First-principles data

Compound; Space group; Case; Functional; Remark; Result; experiment
monoclinic Sr2PdPtBi2; Pc; -; r2SCAN meta-GGA; -; electronic DOS in a window of about ±0.4 eV centered on the Fermi energy 0.416 states/eV per atom; -
orthorhombic NbMo2W; Ama2; -; HSE12; -; "electronic DOS in a window of about ±0.4 eV centered on the Fermi energy 0.493 states/eV per atom; highest phonon frequency at q = 0 for the cell used in the calculation 291.0 1/cm"; -
MgPt3S8; R-3m; -; r²SCAN+D3(BJ); -; electronic DOS in a window of about ±0.4 eV centered on the Fermi energy 0.400 states/eV per atom; -
trigonal Ba3NbSn2O9; P-3m1; -; SCAN; -; electronic DOS in a window of about ±0.4 eV centered on the Fermi energy 0.244 states/eV per atom; -
orthorhombic BaCo2As2; Fmmm; -; r2SCAN meta-GGA; -; "electronic DOS in a window of about ±0.4 eV centered on the Fermi energy 0.808 states/eV per atom; highest phonon frequency at q = 0 for the cell used in the calculation 298.7 1/cm"; -
cubic CrS2; Pa-3; -; r²SCAN+SOC; -; "electronic DOS in a window of about ±0.4 eV centered on the Fermi energy 0.166 states/eV per atom; max. atomic spin moment ms 2.812 μ_B; magnitude of the largest atomic orbital magnetic moment 0.014 μ_B"; -
tetragonal VGeS4; I4_1md; -; r2SCAN meta-GGA; -; "electronic DOS in a window of about ±0.4 eV centered on the Fermi energy 0.424 states/eV per atom; highest phonon frequency at q = 0 for the cell used in the calculation 416.4 1/cm"; -
tetragonal SrRu2SiGe; I4mm; -; AM05; -; "electronic DOS in a window of about ±0.4 eV centered on the Fermi energy 0.468 states/eV per atom; ΔH_mix relative to SrRu2Ge2 (I4/mmm) and SrRu2Si2 (I4/mmm) -3.889 meV per atom"; -
hexagonal Ti6RuAlC4; P-6m2; -; LAK; -; electronic DOS in a window of about ±0.4 eV centered on the Fermi energy 0.360 states/eV per atom; -
monoclinic Sn2PbGeSe8; P2/m; strained +3% in shear between [100] and [010]; r²SCAN+rVV10; -; electronic DOS in a window of about ±0.4 eV centered on the Fermi energy 0.483 states/eV per atom; -
orthorhombic Ti3CoIr2Al6; Cmmm; P = 20 GPa; OFR2; -; electronic DOS in a window of about ±0.4 eV centered on the Fermi energy 0.579 states/eV per atom; -
tetragonal CdSnSe2; P4/mmm; -; r2SCAN meta-GGA; -; "electronic DOS in a window of about ±0.4 eV centered on the Fermi energy 0.159 states/eV per atom; polycrystalline shear modulus in the Voigt-Reuss-Hill approximation 28.96 GPa; Young's modulus (Voigt–Reuss–Hill average) 74.85 GPa; highest phonon frequency at q = 0 for the cell used in the calculation 126.8 1/cm; ΔH_mix relative to CdSe (Fm-3m) and SnSe (Fm-3m) 13.58 meV per atom; polycrystalline Poisson's ratio ν (Hill average) 0.292"; -
tetragonal Ti3Se2; I4/mmm; -; rSCAN; -; electronic DOS in a window of about ±0.4 eV centered on the Fermi energy 0.533 states/eV per atom; -
HfPd2Al; I4/mmm; -; M06-SX; -; electronic DOS in a window of about ±0.4 eV centered on the Fermi energy 0.374 states/eV per atom; -
monoclinic Mg5Y; P2/m; -; HSE06 hybrid DFT; -; electronic DOS in a window of about ±0.4 eV centered on the Fermi energy 0.491 states/eV per atom; -
monoclinic Ca2CoPt3; C2/m; -; DFT-LDA; -; "electronic DOS in a window of about ±0.4 eV centered on the Fermi energy 0.821 states/eV per atom; max. atomic spin moment ms 1.149 μ_B"; -
cubic MnGa4; Im-3m; +2% biaxial strain parallel to (111), zero out-of-plane strain; HSE06 hybrid DFT; -; "electronic DOS in a window of about ±0.4 eV centered on the Fermi energy 0.265 states/eV per atom; max. atomic spin moment ms 3.173 μ_B; E(ε) − E(0) 7.299 meV per atom; mean in-plane stress (negative in compression) 3.083 GPa"; MnGa4 (Im-3m): ordered moment 0.8 μB (for Mn, at 1.5 K, by neutron powder diffraction, on a polycrystal)
BAl5N4P2; P3m1; -; MS1; -; electronic DOS in a window of about ±0.4 eV centered on the Fermi energy 0.050 states/eV per atom; -
rhombohedral TiCo3; R-3m; -; v2-sregTM; -; "electronic DOS in a window of about ±0.4 eV centered on the Fermi energy 0.923 states/eV per atom; spin polarisation near the Fermi level -75.02 %; max. atomic spin moment ms 1.152 μ_B"; -
Ti3Ta3C4N2; P4mm; -; HSE06 hybrid DFT; -; electronic DOS in a window of about ±0.4 eV centered on the Fermi energy 0.277 states/eV per atom; -
trigonal InAl5N4P2; P3m1; -; r²SCAN+D4; -; electronic DOS in a window of about ±0.4 eV centered on the Fermi energy 0.110 states/eV per atom; -
trigonal ZrTi4MoN6; P3m1; -; DFT (PBEsol); -; "electronic DOS in a window of about ±0.4 eV centered on the Fermi energy 0.451 states/eV per atom; polycrystalline shear modulus in the Voigt-Reuss-Hill approximation 174.6 GPa; Young's modulus (Voigt–Reuss–Hill average) 438.9 GPa; elastic modulus C11 513.8 GPa; elastic modulus C12 157.6 GPa; elastic modulus C13 221.2 GPa"; -
trigonal LuScN2; P3m1; -; TM; -; electronic DOS in a window of about ±0.4 eV centered on the Fermi energy 0.044 states/eV per atom; -
tetragonal Ba2Sb; I4/mmm; -; r2SCAN meta-GGA; doubtful; electronic DOS in a window of about ±0.4 eV centered on the Fermi energy 0.543 states/eV per atom; -